Computed values

Q: What does DFT (PBEsol) give for monoclinic FeNi₂Co₂Pt₄ in Cm?
A: The cell volume per atom is 12.7 Å^3/atom.

Q: What does PBE0 give for tetragonal RbSrCl₃ in P4/mbm?
A: The calculated minimum direct band gap is 6.922 eV.

Task: estimate the HSE12 result for rhombohedral Ca₂OsBiO₆ in R3̄ (-3% (0001) biaxial strain).
Answer: calculated energy band gap 2.02 eV

Q: What does HSE06+D3 give for trigonal TeAsBr in P3m1?
A: The bulk modulus B0 is 24 GPa.

Task: estimate the DFT (r2SCAN) result for trigonal KRuAlH₆ in P312.
Answer: formation enthalpy -0.31 eV/atom

Task: estimate the DFT (r2SCAN) result for monoclinic In₂GaAlSb₂As₂ in Cm (+0.8% uniaxial deformation along [001]).
Answer: strain energy 0.445 meV/atom and σ_uniaxial (tensile > 0) 0.640 GPa

Q: What does vdW-DF-C09 give for tetragonal Nb₄W₅ in I4/mmm (+1.2% uniaxial deformation along [110])?
A: The density of states within about 0.2 eV of the Fermi energy is 0.574 states/eV per atom.

Task: estimate the EAM (force field) result for trigonal Fe₇Co₂ in P3̄m1 (+1% (0001) biaxial strain).
Answer: cell volume per atom 11.7 Å^3/atom

Q: What does DFT (r2SCAN) give for CoNiZrSi2 in F222 (on the lattice of CoPdZrSi2)?
A: The mean NN distance is 2.416 angstrom and the mean Ni-site bond distance (CN = 8) is 2.496 angstrom.

Task: estimate the vdW-DF-C09 result for tetragonal LaZnAl₂Sn in I4mm.
Answer: calculated energy band gap 0.00 eV

Q: What does DFT (r2SCAN) give for hexagonal Lu₃O in P6₃/mcm (-1.6% (101̄0) biaxial strain)?
A: The density of states within about 0.2 eV of the Fermi energy is 0.858 states/eV per atom and the mean in-plane stress (negative in compression) is -2.470 GPa.

Q: What does mBJ give for monoclinic LaAlTiO₅ in C2/c (-3% (001) biaxial strain)?
A: The calculated energy band gap is 4.18 eV.

Q: What does r2SCAN+D3(BJ) give for triclinic C₃₀H₃₂N₂O₂ in P1̄ (at 1 GPa) (remark: doubtful: two programs disagree under rVV10)?
A: The b is 7.960 angstrom and the volumetric strain is -6.453 %.

Q: What does r2SCAN+rVV10 give for hexagonal Co₂Ga₂S₅ in P6₃/mmc?
A: The a is 3.555 angstrom, the c-axis lattice parameter is 28.84 angstrom, the theoretical density is 4.392 g/cm^3 and the mean NN distance is 2.280 angstrom.

Task: estimate the MACE-MPA-0 (machine-learned potential) result for orthorhombic MoGe₂ in Pnma.
Answer: cell volume per atom 16.2 Å^3/atom
Experimentally, it has a volume of 15.65 Å³/atom (diffraction).

Q: What does DFT (r2SCAN) give for orthorhombic Bi₂MoO₆ in Aea2?
A: The direction-averaged hole mass mh (harmonic mean) is 2.592 mₑ.

Q: What does HISS give for Ba3Al2In4 in C2/m (at 1.5 GPa)?
A: The density of states within about 0.2 eV of the Fermi energy is 0.357 states/eV per atom.

Q: What does PET-OMat-S (machine-learned potential) give for tetragonal Fe₄RhGa₅ in P4/mmm?
A: The formation enthalpy is -0.16 eV/atom.

Task: estimate the optPBE-vdW result for cubic Mg₂SiSe₄ in Fd3̄m.
Answer: Hill shear modulus 29.54 GPa, Hill-averaged Young's modulus 75.92 GPa, C11 87.51 GPa, C12 44.54 GPa, C44 36.56 GPa and polycrystalline Poisson's ratio ν (Hill average) 0.285

Task: estimate the DFT-LDA result for RhCo2Ni in Pmm2 (-0.75% biaxial strain in the (001) plane).
Answer: density of states within about 0.2 eV of the Fermi energy 1.135 states/eV per atom, average electron speed at the Fermi level 2.626 10⁵ m/s, spin polarization near EF -25.30 % and max. atomic spin moment ms 1.591 Bohr magnetons

Task: estimate the r2SCAN-L result for orthorhombic Mg₁₄Si₅O₂₄ in Pbam.
Answer: calculated energy band gap 5.40 eV

Q: What does DFT (r2SCAN) give for tetragonal WO₂ in I4₁/amd?
A: The cell volume per atom is 10.8 Å^3/atom.
In the lab, WO2 (P21/c) shows a volume of 11.09 Å³/atom (diffraction).

Q: What does TPSSh give for monoclinic MnI₂ in C2/m?
A: The calculated energy band gap is 2.75 eV.
In the lab, MnI2 (P-3m1) shows a band gap of 4.4 eV (film, 1 layer, scanning tunnelling microscopy and spectroscopy).

Task: estimate the WC result for tetragonal MnCoAl in I4mm.
Answer: density of states within about 0.2 eV of the Fermi energy 1.000 states/eV per atom, average electron speed at the Fermi level 1.995 10⁵ m/s, spin polarization near EF 40.02 % and max. atomic spin moment ms 1.939 Bohr magnetons

Q: What does DFT (PBEsol) give for tetragonal Au₂NiSn in P4/mmm (remark: without LO-TO splitting)?
A: The top zone-centre optical mode is 181 cm^-1.

Task: estimate the r2SCAN+rVV10 result for Ti5Se6Te4 in P-3m1.
Answer: bulk modulus B0 33 GPa

Q: What does DFT (PBEsol) give for tetragonal NbFe₂Ni₅ in I4/mmm?
A: The cell volume per atom is 11.4 Å^3/atom.

Q: What does MS1 give for Y3Fe2B2N3 in I4/mmm (no spin)?
A: The density of states within about 0.2 eV of the Fermi energy is 0.409 states/eV per atom.

Task: estimate the HISS result for monoclinic C₆H₆S₆ in P2₁/c (at 4.5 GPa).
Answer: calculated minimum direct band gap 3.771 eV

Q: What does BEEF-vdW give for trigonal HfSnTe₄ in P3̄m1 (at 2 GPa)?
A: The cell volume per atom is 31.0 Å^3/atom.

Q: What does hybrid DFT (HSE06) give for tetragonal SrPtCuGa₂ in P4/nmm (+1.5% (001) biaxial strain)?
A: The cell volume per atom is 19.8 Å^3/atom.

Q: What does HSE06+D3 give for SF6 in Im-3m (at 6 GPa)?
A: The a is 5.384 angstrom, the theoretical density is 3.108 g/cm^3 and the mean NN distance is 1.552 angstrom.
In the lab, SF6 (phase not stated) at ambient pressure shows a density of 2.863 g/cm³ (77.95 K).